Computed values

We ran PET-MAD-S 1.6 (machine-learned potential) on lanthanum molybdenum oxide (La$_{6}$MoO$_{12}$) (space group R$\bar{3}$) (under 8 GPa pressure) and found that its atomic volume is 15.0 Å³ per atom. In the lab, La2ZnTiO6 (P21/c) shows a volume of 12.33 Å³/atom (diffraction). We ran r²SCAN+D3(BJ)-ATM on La$_{2}$ZnTiO$_{6}$ (lanthanum zinc titanate) (space group R$\bar{3}$) and found that its atomic volume is 12.2 Å³ per atom. We ran PBEsol on CdPb$_{3}$S$_{2}$Se$_{2}$ (space group R$\bar{3}$m) and found that its atomic volume is 25.3 Å³ per atom. We ran r²SCAN+D3(BJ) on CuF$_{3}$ (copper(III) fluoride) (space group C2/m) and found that its atomic volume is 12.0 Å³ per atom. We ran PET-MAD-S 1.6 (machine-learned potential) on GeSi2 (space group P2/m) and found that its atomic volume is 21.0 Å³ per atom. We ran LDA on rubidium silver thorium oxide (Rb$_{2}$Ag$_{2}$ThO$_{4}$) (space group C2/m) and found that its atomic volume is 18.4 Å³ per atom. In the lab, unstrained Ba2SnO4 (I4/mmm) shows a volume of 16.17 Å³/atom (diffraction). When Ruddlesden-Popper barium orthostannate ((001) in-plane biaxial strain of +0.8%) is calculated with PBEsol, the atomic volume is 16.4 Å³ per atom. When WFe$_{3}$ intermetallic (space group Pm$\bar{3}$m) is calculated with rev-vdW-DF2, the atomic volume is 11.5 Å³ per atom. When ordered SrBr$_{0.75}$Cl$_{1.25}$ (space group Pm) is calculated with SevenNet-0 (machine-learned potential), the atomic volume is 33.6 Å³ per atom. When In$_{2}$Al$_{2}$AsBi$_{3}$ (space group P$\bar{4}$m2) is calculated with PET-OMAD-S (machine-learned potential), the atomic volume is 32.2 Å³ per atom. When molybdenum tin nitride (Mo$_{2}$SnN) (space group P6$_{3}$/mmc) is calculated with PBEsol, the atomic volume is 14.5 Å³ per atom. When Al$_{2}$Ga$_{2}$N$_{3}$As (space group P3m1) is calculated with PBEsol, the atomic volume is 13.2 Å³ per atom. In the lab, TaS2 (P63/mmc) shows a volume of 19.18 Å³/atom (diffraction). We ran rVV10 on 2H-tantalum disulfide and found that its atomic volume is 19.8 Å³ per atom. When MgZnO2 (space group Pmn21) (-0.8% biaxial strain in the (001) plane) is calculated with LDA, the atomic volume is 11.9 Å³ per atom. We ran r2SCAN on MnNi5P (space group P4/mmm) and found that its atomic volume is 11.4 Å³ per atom. We ran HSE06 on SnZrCl6 (space group R-3) (+1.6% uniaxial strain along [0001]) and found that its atomic volume is 29.3 Å³ per atom.